Crystal & Space group & System & experimental value & Method & Result \\
\hline
neodymium(III) arsenate (NdAsO$_4$) & P2$_1$/c & - & - & r²SCAN & energy of formation -2.56 eV per atom \\
double perovskite strontium copper tellurate & - & - & - & r²SCAN & shear modulus 55 GPa; Young's modulus 145 GPa \\
Hg$_2$Ge$_2$Sb$_3$P & C2 & - & - & r²SCAN+rVV10 & bulk modulus 55 GPa \\
Cu$_2$Ga$_2$Te$_3$Se & C2 & - & - & HSE & energy of formation -0.47 eV per atom \\
LiCdGe & P-6m2 & - & - & r²SCAN & net moment 0.00 μB per atom \\
NbSn2 & Fddd & - & volume 22.12 Å³/atom (diffraction) & r²SCAN & volume 22.6 Å³ per atom \\
orthorhombic LaFeO3 & Pnma & - & - & r²SCAN+U & theoretical band gap 2.69 eV \\
CrP$_2$O$_7$ & P2$_1$ & - & - & r²SCAN, with HSE06's ε∞ & highest vibration at Γ, with the longitudinal shift 1261 cm⁻¹ \\
Th$_4$SiBi$_3$ & P2/c & (010) face & - & r²SCAN+rVV10 & surface energy 1.11 J/m² \\
V$_5$C$_2$ & P-1 & (10-1) face & - & r²SCAN & work function 3.53 eV \\
LN-type zinc metatitanate & - & - & - & perturbation theory (r²SCAN+U) & electronic permittivity, as AMSET was given it 5.5 \\
SrSc$_2$O$_2$ & I4/mmm & (103) face & - & r²SCAN+rVV10 & surface energy 0.80 J/m² \\